Task: estimate the rigid-ion Morse (force field) result for orthorhombic BaZrTi₂O₇ (Imma, #74).
Answer: volume 12.6 Å³/atom

Task: estimate the r2SCAN result for rhombohedral lithium hexafluorobismuthate (R3̄, #148).
Answer: volume 12.6 Å³/atom
Measurements on it find a volume of 13.55 Å³/atom (diffraction).

Q: What does PET-OMat-S (machine-learned potential) give for monoclinic CdZn₂O₃ (Cm, #8)?
A: The volume is 13.8 Å³/atom.

Q: What does PET-MAD-S 1.6 (machine-learned potential) give for orthorhombic Ga₄Te₃S (Cmmm, #65)?
A: The volume is 27.3 Å³/atom.

Q: What does Stillinger-Weber (force field) give for trigonal CdHgZn₂S₄ (P3m1, #156)?
A: The volume is 22.2 Å³/atom.

Q: What does r2SCAN give for tetragonal TiZrC₂ (P4/mmm, #123)?
A: The volume is 11.7 Å³/atom.

Task: estimate the PBE result for monoclinic CoNi₃B₂ (C2, #5) (under biaxial strain of -3.6% in the (100) plane).
Answer: volume 8.5 Å³/atom

Q: What does PET-OMAD-S (machine-learned potential) give for hexagonal Be₅Zn (P6/mmm, #191)?
A: The volume is 9.2 Å³/atom.

Q: What does PBEsol give for cubic calcium titanate (P = 4 GPa)?
A: The volume is 11.1 Å³/atom.
When CaTiO3 (Pnma) at ambient pressure is measured, the volume is 11.17 Å³/atom (298 K, diffraction).

Task: estimate the MACE-MPA-0 (machine-learned potential) result for double perovskite La2CrFeO6 (R-3) (-1% uniaxial strain along [0001]) (remark: not the ground state).
Answer: volume 12.4 Å³/atom

Task: estimate the PBE result for rhombohedral NdNi₉Au₂ (R3̄m, #166).
Answer: volume 13.5 Å³/atom

Q: What does CHGNet 0.3.0 (machine-learned potential) give for trigonal Ru₄Ir (P3̄m1, #164)?
A: The volume is 14.1 Å³/atom.

Q: What does PBE give for hexagonal Ba₃SrNb₂O₉ (P6₃/mmc, #194)?
A: The volume is 17.0 Å³/atom.
As measured, it has a volume of 16.33 Å³/atom (diffraction).

Q: What does PBE give for zinc blende SiGe (F4̄3m, #216)?
A: The volume is 22.1 Å³/atom.

Task: estimate the PET-OMat-S (machine-learned potential) result for tetragonal ScGa₂AlN₄ (P4̄2m, #111).
Answer: volume 12.2 Å³/atom

Task: estimate the EAM (force field) result for orthorhombic WMo (Cmmm, #65).
Answer: volume 15.8 Å³/atom

Q: What does PET-OMat-S+D3(BJ) (machine-learned potential) give for alpha-germanium nitride (ε_[0001] = +1%, uniaxial)?
A: The volume is 12.6 Å³/atom.

Task: estimate the PBEsol result for FePdSi4 (R-3m).
Answer: volume 14.1 Å³/atom

Q: What does r²SCAN+D3(BJ) give for CuSn2ZnO4 (P4mm) (at 0.5 GPa)?
A: The volume is 14.0 Å³/atom.

Task: estimate the r2SCAN result for CaTa2O6 (Fm-3m).
Answer: volume 13.6 Å³/atom
In experiments on CaTa2O6 (Pnma), the volume is 12.41 Å³/atom (diffraction).

Task: estimate the rev-vdW-DF2 result for monoclinic Pt₂SSeTe₂ (Pm, #6) (under biaxial strain of -2% in the (001) plane).
Answer: volume 21.3 Å³/atom

Q: What does PBEsol give for cubic niobium monoxide (Pm3̄m, #221) (under biaxial strain of +2% in the (001) plane)?
A: The volume is 12.7 Å³/atom.
In experiments on unstrained NbO (Pm-3m), the volume is 12.44 Å³/atom (diffraction).

Task: estimate the PET-MAD-S 1.6 (machine-learned potential) result for double perovskite cesium sodium yttrium fluoride.
Answer: volume 18.3 Å³/atom

Q: What does PBEsol give for cinnabar CdTe (P3121)?
A: The volume is 30.4 Å³/atom.
Experimentally, CdTe (F-43m) has a volume of 34.01 Å³/atom (diffraction).

Q: What does PET-OMat-S (machine-learned potential) give for rhombohedral barium titanate (R3m, #160) (under biaxial strain of +1% in the (0001) plane)?
A: The volume is 13.8 Å³/atom.
Experiment gives unstrained BaTiO3 (R3m) a volume of 12.84 Å³/atom (diffraction).

Q: What does GFN1-xTB (tight binding) give for rhombohedral InAlP₂ (R3m, #160)?
A: The volume is 23.9 Å³/atom.

Q: What does PBE give for trigonal MgZn₅O₆ (P31m, #157) (under biaxial strain of -2.25% in the (0001) plane)?
A: The volume is 12.1 Å³/atom.

Task: estimate the PET-OMAD-S (machine-learned potential) result for GeSiO4 (P-6m2) (at 2 GPa).
Answer: volume 18.6 Å³/atom

Q: What does PBEsol give for orthorhombic CaIn₂Se₄ (Aem2, #39)?
A: The volume is 27.9 Å³/atom.

Q: What does PBEsol give for rhombohedral PtCu₄Al₂ (R3m, #160)?
A: The volume is 13.2 Å³/atom.

Task: estimate the SevenNet-0 (machine-learned potential) result for rhombohedral HgZnSTe (R3m, #160).
Answer: volume 28.2 Å³/atom

Q: What does GFN1-xTB (tight binding) give for cubic In₄PAs₃ (P4̄3m, #215) (ε_[111] = +1.6%, uniaxial)?
A: The volume is 27.8 Å³/atom.